Zr2Ge in P4/nmm | r2SCAN | lowest optical phonon frequency at Γ (imaginary shown as negative) 109.9 cm⁻¹
InAgSr in #44, biaxial ε_∥ = -0.75%, (001) plane | r2SCAN | lattice parameter a 4.938 Å | unit-cell parameter b 7.936 Å | lattice parameter c 8.372 Å | D_calc 6.282 g cm⁻³ | average distance from each atom to its closest neighbor 3.038 Å | shortest Ag nearest-neighbour distance 2.859 Å [lab value: InAgSr (Imm2): a = 4.959, b = 7.947, c = 8.519 Å (X-ray diffraction, on the paper's own axes)]
CuLa2AsS5 in #46 | PBEsol | hole eff. mass (directional harmonic avg.) 0.814 mₑ | polycrystalline shear modulus in the Voigt-Reuss-Hill approximation 37.01 GPa | VRH Young's modulus 94.57 GPa | Poisson's ratio ν_H in the Hill approximation 0.278 | longitudinal sound velocity v_l (polycrystalline) 4.760 km s⁻¹
NbKS2 in #187 | RPA@r2SCAN | enthalpy of formation -1.43 eV atom⁻¹
NiAg2 in I4/mmm | HSEsol | lowest optical phonon frequency at Γ (imaginary shown as negative) 113.8 cm⁻¹
niobium diphosphide in #12, under uniaxial strain of +1.2% in the [010] direction | r2SCAN+rVV10 | volume 16.1 Å³ per atom
AlFBrI in #160 | HSE06+D3 | D_calc 4.786 g cm⁻³ | average distance from each atom to its closest neighbor 2.491 Å | lattice parameter a 3.711 Å | lattice parameter c 22.05 Å | avg. NN distance at the Al site (3 neighbors) 2.143 Å
Rb2N3I in #127 | SevenNet-l3i5 (machine-learned potential) | volume 28.1 Å³ per atom
YHTe2 in #11 | DD-PBE0 | calculated band gap 1.52 eV
Bi4CaSrO8 in #8 | r2SCAN+D3(BJ) | lattice parameter a 19.14 Å | unit-cell parameter b 4.284 Å | lattice parameter c 5.961 Å | D_calc 7.440 g cm⁻³ | average distance from each atom to its closest neighbor 2.113 Å | conventional unit-cell parameter β 94.44 degrees
rubidium tantalate in #148, in the KTaO3 lattice | MACE-MPA-0 (machine-learned potential) | lowest optical phonon frequency at Γ (imaginary shown as negative) 73.72 cm⁻¹
Bi3AgSe6 in #2 | PBEsol+D3(BJ) (remark: doubtful: it relaxed to a cell whose proportions differ from the given one's by over 8%) | volume 24.7 Å³ per atom
CdZn3S4 in Amm2 | r2SCAN | lattice parameter a 3.884 Å | unit-cell parameter b 7.803 Å | lattice parameter c 11.06 Å | D_calc 4.328 g cm⁻³ | average distance from each atom to its closest neighbor 2.358 Å | avg. distance from S to its 4 NNs 2.389 Å
Al4Co in #166 | r2SCAN | volume 14.4 Å³ per atom
Al2Ti5 in #12, pressure: 6 GPa | HISS | calculated band gap 0.00 eV
InCd2CuSe4 in #8 | BEEF-vdW | volume 28.4 Å³ per atom